At the TPSS level, neutral interstitial Ga in InGaAl4As6 in P2 (relative to the pure elements, supercell of 24 atoms) (remark: doubtful: it includes the strain energy of another functional's geometry) shows a formation energy of 2.84 eV.
According to DFT-LDA, TiCo2Mn(110) surface in Fm-3m (4.0 Å thick film) has a mean distance to the nearest neighbour of 2.301 Å, a distance between the film's outermost nuclei of 2.216 Å and a shortest distance between two atoms of 2.284 Å.
According to MACE-MPA-0 (machine-learned potential), WMo2C3(11-20) surface in P-6m2 (7.2 Å thick film) has a surface energy of 3.54 J/m².
At the DFT (PBE) level, LiNbO3-type zinc metagermanate(11-20) surface (10.2 Å thick film) shows an electron affinity of 5.83 eV.
According to DFT (PBE), a sheet of Ga6Te3Se2S has a highest zone-centre vibration of the computed cell of 280.8 cm⁻¹.
According to PET-MAD-S 1.6+D3(BJ) (machine-learned potential), GaP (gallium phosphide) has a volume of 19.9 Å³ per atom. In the lab, GaP (F-43m) shows a volume of 20.24 Å³/atom (diffraction).
At the r2SCAN meta-GGA level, the (001) surface plane of HfO2 (hafnia) in Pbca (15.1 Å thick film) shows a mean distance to the nearest neighbour of 2.052 Å, a distance between the film's outermost nuclei of 14.35 Å and a shortest distance between two atoms of 1.947 Å.
At the RPBE level, neutral interstitial F in ZrVF6 in I4/mmm (calculated in a cell of 32 atoms) (remark: doubtful) shows a net spin moment of the cell of 0.426 μB and a largest spin moment on one atom of 2.541 μB.
At the DFT (PBE) level, a neutral Al-on-Mo antisite in MoAl2 in P4/mmm (supercell of 36 atoms, under aluminum-rich conditions) shows a formation energy of -0.47 eV.
At the PET-OMat-S (machine-learned potential) level, an isolated sheet of Sn2ScBiSb2Te8 shows an energy of mixing from SnBiSbTe4 and SnScSbTe4 as such sheets of 3.010 meV/atom.
According to DFT (PBEsol), PtNiCu2(010) surface in C2/m (3.9 Å thick film) has a work function of 4.76 eV.
At the DFT (PBEsol) level, substitutional Nb on the Ti site in TiN (titanium nitride) (6.25% Nb-doped) shows a density of states within about 0.4 eV of the Fermi level of 0.393 states/eV per atom.
At the DFT (PBE) level, beta-lithium aluminide shows a volume of 16.1 Å³ per atom.
According to HSE06+D3(BJ), Ga4AsSb3(010) surface in Cm (8.5 Å thick film) has an ionization energy of 5.02 eV.
According to r²SCAN+D3(BJ), NbWS3Se in P1 has a density of states within about 0.4 eV of the Fermi level of 0.422 states/eV per atom.
According to DFT-LDA, a (10-10) film of Sc2In (about 9 Å thick, with Hf for the outermost Sc) has a density of states within about 0.2 eV of the Fermi level of 1.237 states/eV per atom.
According to DFT (PBE), the (001) surface of Ni2GeSi in P21 (4.7 Å film) has a density of states within about 0.2 eV of the Fermi level of 0.410 states/eV per atom.
According to revPBE, the (100) surface plane of Ni2Si (dinickel silicide) in Pnma (4.9 Å thick film) has a density of states within about 0.2 eV of the Fermi level of 0.766 states/eV per atom.
At the HSE06@PBE level, CdZnS2(11-20) surface in R3m (8.0 Å thick film) shows a calculated band gap of 2.93 eV.
According to PET-OMAD-S (machine-learned potential), WMo in P21/m has a volume of 15.5 Å³ per atom.
At the GFN1-xTB (tight binding) level, Al3GaAs4 in P-43m shows a highest zone-centre vibration of the computed cell of 339.5 cm⁻¹ and an energy of mixing from GaAs and AlAs in the F-43m structure of -22.57 meV/atom.
At the PET-OMat-S+D3(BJ) (machine-learned potential) level, In4SbAs2P in P-42m shows a longitudinal speed of sound in a polycrystal of 3.962 km/s, a transverse speed of sound in a polycrystal of 2.138 km/s and an elastic Debye temperature of 230.2 K.
According to HSE06@PBE, an isolated sheet of Sb2Se3 (antimony triselenide) in Pnma (layer count 2) has a calculated smallest direct gap of 1.337 eV. As measured, bulk Sb2Se3 (orthorhombic, Pnma) has a smallest direct gap of 1.17 eV (298 K).
According to DFT-LDA, SnGeSi2O8 in C2 has a hole mass (harmonic mean over directions) of 2.581 m_e, a shear modulus (Hill average) of 22.79 GPa, a Young's modulus (Hill average) of 48.36 GPa and a highest zone-centre vibration of the computed cell of 1074 cm⁻¹.
According to r2SCAN meta-GGA, Rb2SiBrI5(100) surface in I4mm (3.9 Å thick film) has an ionization energy of 5.83 eV.
At the DFT (PBEsol) level, MnFe6(100) surface in C2/m (8.7 Å thick film) shows a surface energy of 3.09 J/m².
According to DFT (PBEsol), substitutional Cr on the W site in WMo2 in P-3m1 (16.7% Cr-doped) has a density of states within about 0.4 eV of the Fermi level of 0.607 states/eV per atom.
At the HSE06@PBE level, S substituting for I (4-fold site) in CsI3 in Pnma (1 in 24) shows a calculated widest gap near the Fermi level of 1.298 eV, a calculated gap between filled and empty levels of 0.936 eV, a net spin moment of the cell of 1 μB and a largest spin moment on one atom of 0.185 μB. In the lab, undoped CsI3 (Pnma) shows a band gap of 1.79 eV (single crystal).
At the DFT (PBEsol) level, ZrCoNiSi2(100) surface in I-4m2 (7.4 Å thick film) shows a density of states within about 0.2 eV of the Fermi level of 0.833 states/eV per atom and a largest spin moment on one atom of 0.000 μB.
At the DFT-LDA level, the (11-20) surface of GaAlAsSb in R3m (8.3 Å film) shows a surface energy of 0.71 J/m².
At the DFT (PBE) level, WTi5C6(100) surface in C2/m (6.4 Å thick film) (remark: doubtful) shows a density of states within about 0.2 eV of the Fermi level of 0.330 states/eV per atom.
At the DFT (PBEsol) level, the (100) surface of HgIn2 in I4/mmm (3.4 Å film) shows a surface energy of 0.54 J/m².